First-principles data

Tl2O, isolated sheet, in-plane strain: -3%, biaxial
functional: PBE+SOC
electron affinity χ: 3.87 eV

PdS2 (space group Pbca, #61)
functional: r²SCAN
remark: doubtful
DOS within ~0.4 eV of EF: 0.171 states/eV per atom

NiZnO4 (space group Amm2, #38)
functional: LDA
DOS within ~0.2 eV of EF: 0.449 states/eV per atom

WSTe (space group P-3m1)
functional: PBE+D3(BJ)
unit-cell edge length a: 3.321 angstrom
c: 12.98 angstrom
density: 9.202 g/cm^3
mean NN distance: 2.523 angstrom

ordered AlTe0.5Se0.5 (space group Fmmm, #69)
functional: MACE-MPA-0 (machine-learned potential)
remark: without LO-TO splitting
ω_max(Γ): 366 cm^-1

HfZr2Nb2C2N3 (space group Imm2, #44), +2.4% uniaxial deformation along [100]
functional: SCAN
DOS within ~0.2 eV of EF: 0.312 states/eV per atom

cubic Ag2O
functional: r²SCAN
remark: without LO-TO splitting
ω_max(Γ): 550 cm^-1
measured: highest zone-centre phonon 540 cm⁻¹ (powder, 300 K, far-infrared absorption)

Pt3S2Se4 (space group Cm, #8)
functional: PET-OMAD-S (machine-learned potential)
remark: doubtful: it includes the strain energy of another functional's geometry
heat of formation: -0.41 eV per atom

ordered SrHf0.5Zr0.5O3 (space group P4/mbm, #127)
functional: PBEsol
heat of formation: -3.39 eV per atom

TiMoGe2Si2 (space group C2, #5), +1.2% (100) biaxial strain
functional: PBEsol
mean atomic volume: 14.6 Å³/atom

ordered In0.5Al0.5Sb (space group Amm2, #38)
functional: r²SCAN
mean atomic volume: 27.1 Å³/atom

Au2ZnO4 (space group I41/amd)
functional: revPBE+D3(BJ)
calculated VBM–CBM gap: 0.64 eV

ordered Ta0.4Nb0.6C (space group R-3m, #166)
functional: r²SCAN
heat of formation: -0.72 eV per atom

D022 NbAl3
functional: AM05
remark: without LO-TO splitting
ω_max(Γ): 374 cm^-1

ordered Ba0.5Ca0.5HfO3 (space group P4/mmm, #123)
functional: AM05
calculated VBM–CBM gap: 3.60 eV

MgCuCl4, sheet
functional: AM05
WF: 6.75 eV

Ce3HfO8 (space group C2/m)
functional: HSE03
calculated VBM–CBM gap: 3.36 eV

WNi (space group P4/mmm, #123), -0.8% (001) biaxial strain
functional: LDA
mean atomic volume: 12.6 Å³/atom

t-HfO2
functional: PBE
mean atomic volume: 11.4 Å³/atom
measured: HfO2 (P21/c): volume 11.53 Å³/atom (diffraction)

1T-PtSe2, +1.5% (0001) biaxial strain
functional: PBE+D3(BJ)
unit-cell edge length a: 3.828 angstrom
c: 4.723 angstrom
density: 9.781 g/cm^3
mean NN distance: 2.539 angstrom
minimum first-shell distance around Pt: 2.539 angstrom
largest Pt–ligand distance in the first coordination shell: 2.539 angstrom
measured: unstrained PtSe2 (P-3m1): density 9.53 g/cm³; unstrained PtSe2 (trigonal, C6, P-3m1): a = 3.724, c = 5.062 Å

BiSbTe3, isolated sheet
functional: vdW-DF-cx
remark: doubtful
VBM depth below vacuum: 5.13 eV

CuGaW2O8 (space group P2, #3), -3% uniaxial deformation along [100]
functional: PBE
remark: doubtful
directionally averaged hole effective mass (harmonic mean): 2.968 mₑ

HfSSe, isolated sheet, in-plane strain: +1.5%, biaxial
functional: PBE
electron affinity χ: 4.90 eV

ordered In0.5Ga0.5P0.75As0.25 (space group Cm, #8), constrained to the In2Ga2P3Sb lattice
functional: PBEsol
remark: without LO-TO splitting
ω_max(Γ): 323 cm^-1